Computed values

DFT (LDA) gives BiSbBr6 in R3 a calculated electronic band gap of 2.27 eV.
DFT (r2SCAN) predicts that hcp Cd (0001) in P6_3/mmc (13.2 Å film) has a calculated electronic band gap of 0.00 eV. In experiments on bulk Cd (P63/mmc), the band gap is 0 eV (a metal, no gap).
DFT (r2SCAN) gives CdBrCl in Pmm2 a calculated electronic band gap of 2.96 eV.
revPBE+D3(BJ) gives a 2D sheet of Bi2SeTe2 a calculated electronic band gap of 0.94 eV.
DFT-PBE predicts that Te8Se (100) in C2 (3.7 Å film) has a calculated electronic band gap of 1.04 eV.
DFT-PBE predicts that the (010) facet of CoNiSi2 (cobalt nickel silicide) in Pmc2_1 (11.5 Å film) has a calculated electronic band gap of 0.00 eV.
DFT-PBE gives a (0001)-oriented film of TaSi2 (tantalum silicide) (about 11 Å thick, with Mo for the outermost Ta) a calculated electronic band gap of 0.00 eV.
PBE0@PBE gives a 2D sheet of SrPb2Sn3O6 (strontium lead tin oxide) a calculated electronic band gap of 3.35 eV.
hybrid DFT (HSE06) gives a 2D sheet of bulk Janus 3R-MoSSe (4 layers) (remark: doubtful: the step to a band edge, which was taken from another method's bands, may not hold here) a calculated electronic band gap of 0.00 eV. Measurements on MoSSe (P3m1) find an optical gap of 1.68 eV (film, 1 layer, photoluminescence).
DFT-PBEsol gives Mo3SiC4 in P-43m a calculated electronic band gap of 0.00 eV.
DFT-PBEsol gives Ti2Mo5 in C2/m a calculated electronic band gap of 0.00 eV.
HSEsol predicts that a 2D sheet of ordered Bi2S1.5Te1.5 in Cm (2 layers) has a calculated electronic band gap of 0.67 eV. In the lab, bulk Bi2S1.5Te1.5 (alloy, R-3m) shows a band gap of 0.2 eV (ARPES at 10-80 K).
PBE+D3(BJ) gives a (11-20)-oriented film of ordered Mg0.5Zn0.5O (about 8 Å thick ({110} on the underlying cubic axes), with Sn for the outermost Zn) a calculated electronic band gap of 2.46 eV.
HSE06@PBE predicts that a 2D sheet of 2H-WTe2 (4 layers) has a calculated electronic band gap of 1.27 eV. Experimentally, WTe2 (1T', 6-layer polytype) has a band gap of 0.06 eV (quantum spin Hall monolayer on bilayer graphene/6H-SiC, ARPES).
DFT-PBE predicts that ferroelectric LiTaO3 (11-20) (5.1 Å film) has a calculated electronic band gap of 3.95 eV. Experimentally, bulk LiTaO3 (R3c) has a band gap of 4.8 eV (powder, UV-vis diffuse reflectance).
DFT-PBEsol gives the (110) facet of Al-Cu compound AlCu in P4/mmm (18.0 Å film) a calculated electronic band gap of 0.00 eV. Measurements on bulk AlCu (C2/m) find a band gap of 0 eV (metallic, no gap).